When ZnMnCa2O6 in No. 123 is calculated with PET-OMat-S (machine-learned potential), the volume is 11.5 Å³/atom.
When Pd5Ca in No. 191 is calculated with MACE-MPA-0 (machine-learned potential), the shear modulus (Hill average) is 44.76 GPa, the Young's modulus (Hill average) is 117.4 GPa, the elastic constant C11 is 154.2 GPa, the elastic constant C12 is 69.39 GPa, the elastic constant C13 is 73.26 GPa and the elastic constant C33 is 198.8 GPa.
When Ga2NP in No. 160 is calculated with SCAN, the computed band gap is 0.00 eV.
We ran PBE on RhTbSi3 in No. 107 (+0.75% biaxial strain in the (001) plane) and found that its density of states within about 0.2 eV of the Fermi level is 1.072 states/eV per atom, its spin polarisation near the Fermi level is -72.13 %, its largest spin moment on one atom is 5.678 μB, its energy relative to the unstrained cell is 1.001 meV/atom and its mean in-plane stress, positive in tension is 1.342 GPa.
When Al2Ni3Ti3 in No. 6 (+2% uniaxial strain along [001], other dimensions held) is calculated with PBEsol, the mean distance to the nearest neighbour is 2.503 Å, the shortest distance from Ti to its first shell of neighbours is 2.484 Å and the longest distance from Ti to its first shell of neighbours is 3.131 Å.
When aluminum nitride is calculated with PBE, the mean electronic relative permittivity is 4.489, the long-wavelength refractive index (mean over directions) is 2.119 and the birefringence (extraordinary less ordinary index) is 0.052. Experiment gives AlN (P63mc) an electronic permittivity of 4.6 and a refractive index of 2.2 (wurtzite, 300 K).
When MgO in Fm-3m is calculated with LDA, the computed band gap is 4.55 eV. Experiment gives it a band gap of 7.77 eV (rocksalt, 300 K).
We ran PBE on an ultrathin sheet of tungsten disulfide (-2% biaxial strain in its plane) (remark: without LO-TO splitting) and found that its top optical phonon is 435 cm-1.
When an ultrathin sheet of tin selenide is calculated with PET-OMat-S (machine-learned potential) (remark: without LO-TO splitting), the top optical phonon is 195 cm-1.
We ran PET-OMat-S (machine-learned potential) on AlGaN2 in No. 160 and found that its bulk modulus is 180 GPa.
We ran r²SCAN+rVV10 on an ultrathin sheet of TaHfS2Te2 (+0.5% biaxial strain in its plane) and found that its work function is 4.69 eV.
When GaAlAsSb in R3m is calculated with PET-MAD-S 1.6+D3(BJ) (machine-learned potential) (remark: without LO-TO splitting), the top optical phonon is 333 cm-1.
We ran PBE+U on VCuSr3O6 in No. 167 and found that its lattice constant a is 9.660 Å and its lattice constant c is 11.22 Å.
When GaCaLiAs2 in No. 156 (-2.4% biaxial strain in the (0001) plane) is calculated with PBEsol, the lattice constant a is 4.058 Å, the lattice constant c is 7.042 Å, the density is 4.408 g/cm³, the mean distance to the nearest neighbour is 2.540 Å, the shortest distance from Ca to its first shell of neighbours is 2.844 Å and the longest distance from Ca to its first shell of neighbours is 3.337 Å.
We ran PET-MAD-S 1.6 (machine-learned potential) on In3NAsSb in No. 156 (remark: without LO-TO splitting) and found that its top optical phonon is 522 cm-1.
We ran LDA on ReMo3S7Se in No. 156 and found that its density of states within about 0.4 eV of the Fermi level is 0.273 states/eV per atom, its spin polarisation near the Fermi level is 5.21 % and its largest spin moment on one atom is 0.151 μB.
When epsilon-niobium nitride is calculated with PBE (remark: doubtful: it includes the strain energy of another functional's geometry), the energy of formation is -0.98 eV/atom. In the lab, NbN (phase not stated) shows a formation enthalpy of -59 kcal/mol (298 K).
We ran PBEsol on In4CN3 in No. 221 and found that its Poisson's ratio (Hill average) is 0.266, its longitudinal speed of sound in a polycrystal is 5.925 km/s, its transverse speed of sound in a polycrystal is 3.347 km/s and its elastic Debye temperature is 473.8 K.
When WCoP in No. 62 (-1% uniaxial strain along [010]) is calculated with r²SCAN, the lattice constant a is 5.785 Å, the lattice constant b is 3.691 Å, the lattice constant c is 6.698 Å, the density is 12.71 g/cm³, the mean distance to the nearest neighbour is 2.238 Å and the shortest distance from Co to its first shell of neighbours is 2.174 Å.
When TaHf2NbGe4 in Pmmm (+2.4% biaxial strain in the (001) plane, other dimensions held) is calculated with PET-MAD-S 1.6 (machine-learned potential), the energy relative to the unstrained cell is 17.95 meV/atom and the mean in-plane stress, positive in tension is 6.240 GPa.
When Mo2NiAl in Fm-3m (at 6 GPa) is calculated with PBEsol (remark: without LO-TO splitting), the top optical phonon is 363 cm-1.
When SrTiO3 in Amm2 is calculated with PBEsol, the mean electron mass is 0.57 m_e. In experiments on SrTiO3 (Pm-3m), the electron mass is 1.8 mₑ (roughly, a density-of-states mass, at light doping, below 9 K, from the electronic specific heat, on Nb-doped single crystals).
When NiPdPtFe in No. 25 (+2.4% biaxial strain in the (001) plane) is calculated with EAM (force field), the energy relative to the unstrained cell is 5.737 meV/atom and the mean in-plane stress, positive in tension is 2.672 GPa.
When HgCdTe2 in No. 156 is calculated with Stillinger-Weber (force field), the volume is 33.8 Å³/atom.
We ran SevenNet-0 (machine-learned potential) on MgZn4O5 in I-4m2 (-1.5% biaxial strain in the (100) plane) and found that its energy relative to the unstrained cell is 3.497 meV/atom and its mean in-plane stress, positive in tension is -3.005 GPa.
When Ru6NbTa in No. 123 (+1.6% biaxial strain in the (001) plane, other dimensions held) is calculated with PBE, the density of states within about 0.2 eV of the Fermi level is 1.153 states/eV per atom.
We ran PBEsol on calcite-type InBO3 in R-3c and found that its elastic constant C33 is 185.3 GPa, its elastic constant C44 is 67.86 GPa, its Poisson's ratio (Hill average) is 0.311, its longitudinal speed of sound in a polycrystal is 6.910 km/s, its transverse speed of sound in a polycrystal is 3.622 km/s and its elastic Debye temperature is 550.5 K.
We ran r²SCAN on Hf2ZnMgO6 in No. 146 (remark: doubtful) and found that its hole mass (harmonic mean over directions) is 2.233 m_e.
When LaKTe2 in No. 166 (-3% uniaxial strain along [1-100], other dimensions held) is calculated with MACE-MPA-0 (machine-learned potential), the energy relative to the unstrained cell is 5.993 meV/atom and the uniaxial stress, positive in tension is -1.586 GPa.
When PtVTi2Si4 in No. 6 (at 4 GPa) is calculated with PBEsol, the density of states within about 0.2 eV of the Fermi level is 0.499 states/eV per atom.
We ran MACE-MPA-0 (machine-learned potential) on CdZnO2 in P-4m2 and found that its bulk modulus is 109 GPa.
When RuPd2NiSi4 in Pm is calculated with PBE, the density of states within about 0.2 eV of the Fermi level is 0.290 states/eV per atom.